r2SCAN meta-GGA run on AuCaBi (F-43m) finished: density of electronic states g(E) within roughly 0.2 eV on either side of the Fermi level = 0.100 states/eV per atom
r2SCAN meta-GGA run on PNbO4 (No. 88) finished: heat of formation = -2.2 eV/atom
DFT (PBEsol) run on NbMoSi2 (No. 156), fixed NbMoAs2 cell finished: density of electronic states g(E) within roughly 0.2 eV on either side of the Fermi level = 0.669 states/eV per atom
mTASK run on BaAgBiTe3 (No. 11) finished: effective mass of electrons = 0.29 m_0
r2SCAN meta-GGA run on WCo4Al3 (No. 139) finished: crystal density = 8.626 g/cm3, mean nearest-neighbour distance = 2.496 angstrom, a-axis lattice constant = 4.103 angstrom, unit-cell parameter c = 11.45 angstrom, mean distance d_avg of the 8 nearest atoms from the Co site = 2.501 angstrom
r2SCAN meta-GGA run on Cr2MoVN4 (No. 156), (0001) biaxial strain, ε = +1.6% (remark: without LO-TO splitting) finished: highest optical phonon frequency at Γ = 625 cm^-1
HSE06 hybrid DFT run on CoPtSi4 (No. 123), at 12 GPa finished: computed energy band gap = 0.0 eV
HSE06 hybrid DFT run on NbIn (No. 11) finished: density of electronic states g(E) within roughly 0.2 eV on either side of the Fermi level = 0.297 states/eV per atom, Fermi velocity averaged over the Fermi surface = 4.835 10⁵ m/s
DFT-LDA run on InGaBi2S2 (No. 8) (remark: without LO-TO splitting) finished: highest optical phonon frequency at Γ = 287 cm^-1
r2SCAN meta-GGA run on CdHg3STe3 (No. 38), (001) biaxial strain, ε = +1.6% finished: lowest ω_opt(Γ) (< 0 if imaginary) = 14.83 cm^-1
rVV10 run on PtTe2 (P-3m1) finished: atomic volume = 27 A^3/atom [lab value: volume 24.43 Å³/atom (diffraction)]
r2SCAN meta-GGA run on TiNbCN (No. 164) finished: computed energy band gap = 0.0 eV
r2SCAN meta-GGA run on SrSc2HfO6 (No. 146) (remark: doubtful) finished: hole conductivity effective mass (directional harmonic mean) = 2.430 m_0
SevenNet-0 (machine-learned potential) run on barium oxide (BaO) (No. 216) finished: atomic volume = 28 A^3/atom
DFT (PBEsol) run on RuCo3Ni2 (No. 156) finished: net spin moment = 0.9 μ_B/atom
rVV10 run on Ta2Al3Pb (Fmmm) finished: density of electronic states g(E) within roughly 0.2 eV on either side of the Fermi level = 0.382 states/eV per atom
DFT-LDA run on BaInPdCd (No. 160) finished: lowest ω_opt(Γ) (< 0 if imaginary) = 66.38 cm^-1
PET-OMat-S (machine-learned potential) run on Sc6Ga2N (Fm-3m), +1% biaxial strain in the (001) plane, other dimensions held finished: strain energy = 2.284 meV atom⁻¹, direction-averaged in-plane stress σip (positive for tension) = 1.863 GPa
r2SCAN meta-GGA run on Cd6Te5Se (No. 157) finished: directionally averaged lattice thermal conductivity κL at 300 K = 4.284 W m-1 K-1, κL (⊥ c, 300 K) = 4.171 W m-1 K-1, phonon thermal conductivity along the c-axis at 300 K = 4.510 W m-1 K-1, average κL at 300 K (isotopically pure) = 4.329 W m-1 K-1
DD-r2SCANH run on Cs2Pd2PtSe4 (No. 69) finished: computed energy band gap = 2.1 eV
HSE06 hybrid DFT run on Ti2CuAl (Amm2) (remark: without LO-TO splitting) finished: highest optical phonon frequency at Γ = 375 cm^-1
r2SCAN meta-GGA run on CdZn2Se2Te (No. 156) finished: effective mass of electrons = 0.09 m_0
M06-SX run on Ga3Al3Te2SeS3 (P31m) finished: computed energy band gap = 2.1 eV
DFT-LDA run on V4CrFe (No. 123), (001) biaxial strain, ε = +1% finished: density of electronic states g(E) within roughly 0.2 eV on either side of the Fermi level = 0.668 states/eV per atom, strain energy = 3.204 meV atom⁻¹, direction-averaged in-plane stress σip (positive for tension) = 4.578 GPa